First-principles data

formula & space group & case & theory & remark & result & observed \\
\hline
Ba4SrCa3Bi4 & I-42m & - & DFT-HSE06 & - & theoretical energy gap 0.00 eV & - \\
wurtz-kesterite Ag2ZnSiS4 & - & Sb_Si defect, 1 in 4 & PBEsol+D3(BJ) & - & net spin magnetic moment per cell 0.924 Bohr magnetons; largest local spin magnetic moment μ_spin 0.129 Bohr magnetons & - \\
TiNbWCo9 & Amm2 & Al_Co defect (next to 8 Co, 2 Nb and 2 W), 1 in 18 & DFT-r2SCAN & - & N(E) within ~0.4 eV of E_F 0.746 states/eV per atom & - \\
Co3Cu4 & R-3m & - & DFT-r2SCAN & - & lattice parameter a 2.482 angstrom; c lattice constant 44.34 angstrom & - \\
Zr4GaCo & I422 & - & DFT (LDA) & doubtful: it includes the strain energy of another functional's geometry & excess enthalpy over a mechanical mixture of I4/mcm Zr2Co and I4/mcm Zr2Ga 43.24 meV atom⁻¹ & - \\
RhAgP2O8 & P-1 & neutral P interstitial, 36-atom cell & DFT-PBEsol & - & N(E) within ~0.4 eV of E_F 0.366 states/eV per atom; net spin magnetic moment per cell 0.000 Bohr magnetons; largest local spin magnetic moment μ_spin 0.000 Bohr magnetons & - \\
Fe11Si & C2/m & Os_Fe defect (site 1 of 5), 1 in 33 & DFT-PBEsol & - & N(E) within ~0.4 eV of E_F 0.914 states/eV per atom; spin polarization near E_F 20.76 %; net spin magnetic moment per cell 64.47 Bohr magnetons; largest local spin magnetic moment μ_spin 2.391 Bohr magnetons & - \\
SiBiTe3 & - & neutral Te_Bi defect in a sheet, 30-atom cell, from the pure elements & DFT-HSE06 & doubtful: it includes the strain energy of another functional's geometry & energy of formation 1.99 eV & - \\
AuBiO2 & P21/m & (010) surface plane, 10.9 Å film & DFT-PBEsol & - & ionisation energy 5.00 eV & - \\
CrRu3Al2 & Cmmm & - & DFT-r2SCAN & - & lattice parameter a 4.183 angstrom; unit-cell edge length b 12.56 angstrom; c lattice constant 5.995 angstrom; mass density 8.630 g cm⁻³; mean nearest-neighbor separation 2.559 angstrom; Cr–neighbour distance averaged over the 8 closest atoms 2.561 angstrom & - \\
Ag8Cu & P-31m & neutral Cu_Ag defect (next to 9 Ag and 3 Cu), 27-atom cell, Cu-rich & DFT-HSE06 & doubtful: it includes the strain energy of another functional's geometry & energy of formation 0.22 eV & - \\
CaHI & - & Sr_Ca defect in a sheet, 12.5% Sr & SCAN & - & conduction band minimum below the vacuum level 2.48 eV & - \\
Nb3Co & Pm-3n & neutral Nb_Co defect, 32-atom cell & MS-B86bl & - & N(E) within ~0.4 eV of E_F 0.971 states/eV per atom & - \\
Ba2ZrMnO6 & Fm-3m & - & WC & not the ground state & theoretical energy gap 1.35 eV & - \\
SiO2 & P6322 & - & DFT-PBEsol & - & volume 16.0 A^3/atom & SiO2 (P3121): volume = 12.58 Å³/atom (diffraction) \\
high-temperature hexagonal BaAl2O4 & - & Zr_Al defect, 1 in 12 & r²SCAN+D3(BJ)-ATM & - & net spin magnetic moment per cell 1 Bohr magnetons; largest local spin magnetic moment μ_spin 0.064 Bohr magnetons & - \\